Simulation summary

Calculations on Mn2CuIn3 (P4/mmm) with PBEsol yield an electronic density of states near the Fermi level (within about 0.2 eV) of 0.490 states/eV per atom, a spin polarisation near the Fermi level of -17.48 % and a max. atomic spin moment ms of 3.036 μB.

With WC, we obtain for AuGe4P2 (C2/m) an electronic density of states near the Fermi level (within about 0.2 eV) of 0.289 states/eV per atom.

With r2SCAN, we obtain for KMnBr6 (R-3) a max. atomic spin moment ms of 3.213 μB.

With r2SCAN, we obtain for Ba2Sr2Se3Te (Pmmm) ((001)-plane biaxial strain: -1%) a V/N of 35 Å3/atom.

Calculations on BaCaHf2O6 (Fm-3m) with SevenNet-l3i5 (machine-learned potential) yield a bulk modulus of 164 GPa.

Calculations on Hg5ZnS3Se3 (P3m1) with r2SCAN yield an a of 4.214 angstrom, a c-axis length of 20.85 angstrom, a ρ of 7.258 g cm⁻³ and an avg. NN distance rNN of 2.545 angstrom.

Calculations on MgAl2O4 (Cmcm) ((001)-plane biaxial strain: +1.2%) with r2SCAN yield a longest Al bond length in the first coordination shell of 1.997 angstrom and an out-of-plane strain normal to (001) of -0.609 %.

Calculations on MnBeSe2 (P-4m2) (parallel spins) with r²SCAN0 yield a max. atomic spin moment ms of 4.513 μB.

Calculations on KLaSiSe2S2 (P21) with HSEsol yield a calculated lowest direct band-gap energy E_dir of 3.429 eV.

Calculations on WNi4 (I4/m) with WC yield an electronic density of states near the Fermi level (within about 0.2 eV) of 0.927 states/eV per atom.

With AM05, we obtain for HfTi2SiC4 (P3m1) a mh* (harmonic average over directions) of 1.283 m_e.

With PBEsol, we obtain for cubic BaFeO3 (Pm-3m) a magnetization M of 0.7 μB/atom. In the lab, it shows a saturation moment per atom of 0.7 μB (cubic perovskite, powder, in a saturating field, magnetisation).

With EAM (force field), we obtain for Pd7Ag (Fm-3m) a G_VRH of 45.75 GPa, a polycrystalline Young's modulus (Hill) of 126.7 GPa, an elastic tensor component C11 of 218.7 GPa, an elastic tensor component C12 of 166.3 GPa, an elastic tensor component C44 of 66.43 GPa and a Hill-averaged Poisson ratio of 0.385.

Calculations on Fe3NiSi4 (R3) (2.5 GPa) with LAK yield a V/N of 11 Å3/atom.

With r2SCAN, we obtain for Zr4GaB (P4/mcc) (5 GPa) an electronic density of states near the Fermi level (within about 0.4 eV) of 0.935 states/eV per atom.

Calculations on hexagonal WC (-1.5% strain applied along the [11-20] axis) with PET-OMat-S (machine-learned potential) yield a V/N of 10 Å3/atom. In the lab, unstrained WC (P-6m2) shows a volume of 10.38 Å³/atom (300 K, diffraction).

Calculations on K3AlF6 (I4/m) (on the lattice of Rb3AlF6) with HSE06 yield an electron effective mass of 0.57 m_e.

With LDA, we obtain for Mg4IrPtIn2 (P-6m2) an electronic density of states near the Fermi level (within about 0.2 eV) of 0.503 states/eV per atom.

Calculations on La4BiS7 (P-4m2) (3 GPa) with r2SCAN yield an a of 4.066 angstrom, a c-axis length of 16.93 angstrom, a ρ of 5.868 g cm⁻³, an avg. NN distance rNN of 2.884 angstrom, a d_min(Bi–first shell) of 2.875 angstrom and a longest Bi bond length in the first coordination shell of 2.875 angstrom.

With HSE06, we obtain for InAl2N2As (P3m1) (remark: doubtful: it includes the strain energy of another functional's geometry) an E_f of -0.4 eV/atom.

Calculations on AgGa2S3Br (Cm) with r2SCAN yield a mean distance between the bromine site and the 2 closest atoms of 2.560 angstrom.

With PBEsol, we obtain for NpCu4Al8 (I4/mmm) ((001)-plane biaxial strain: +4.5%) (remark: doubtful) a magnetization M of 0.3 μB/atom.

Calculations on NiPtTe10 (C2/m) (+2% biaxial strain in the (001) plane, other dimensions held) with HISS yield a calculated bandgap energy of 0.0 eV.

With PBEsol, we obtain for HfZrSiO6 (I4mm) (on the lattice of HfZrTiO6) (remark: doubtful) a mh* (harmonic average over directions) of 0.784 m_e.

Calculations on VRh (P4/mmm) with GW (G0W0 from PBEsol) yield an electronic density of states near the Fermi level (within about 0.2 eV) of 1.032 states/eV per atom and an average band velocity magnitude at EF of 4.353 10⁵ m/s.

Calculations on W2Ru5Ni (Amm2) ((001)-plane biaxial strain: +1%) with r2SCAN yield an a of 4.342 angstrom, a lattice parameter b of 5.497 angstrom, a c-axis length of 9.283 angstrom, a ρ of 13.97 g cm⁻³, an avg. NN distance rNN of 2.660 angstrom and a d_min(Ni–first shell) of 2.649 angstrom.

With vdW-DF2, we obtain for TaW2S6 (Cm) (remark: doubtful: it includes the strain energy of another functional's geometry) an E_f of -0.9 eV/atom.

With r²SCAN+D3(BJ), we obtain for Ti2VS2Se4 (P3m1) an a of 3.384 angstrom, a c-axis length of 19.14 angstrom, a ρ of 4.608 g cm⁻³ and an avg. NN distance rNN of 2.499 angstrom.

Calculations on TiW2Mo4Al (R3m) (+2% strain applied along the [0001] axis) with vdW-DF-C09 yield an electronic density of states near the Fermi level (within about 0.4 eV) of 0.857 states/eV per atom.

Calculations on VCu (P4/mmm) with LDA yield an electronic density of states near the Fermi level (within about 0.2 eV) of 1.029 states/eV per atom and an average band velocity magnitude at EF of 4.234 10⁵ m/s.

Calculations on Sc4AsSe4 (C2/m) with PBEsol yield a Debye temperature (elastic) of 359.6 K.

With r²SCAN+D3(BJ)+SOC, we obtain for Mg3Lu4Al (P4/mmm) (+2.4% biaxial (001) strain at constant perpendicular cell length) an electronic density of states near the Fermi level (within about 0.2 eV) of 0.719 states/eV per atom, an E(ε) − E(0) of 9.745 meV per atom and an average in-plane stress (σxx + σyy)/2 (tensile > 0) of 2.629 GPa.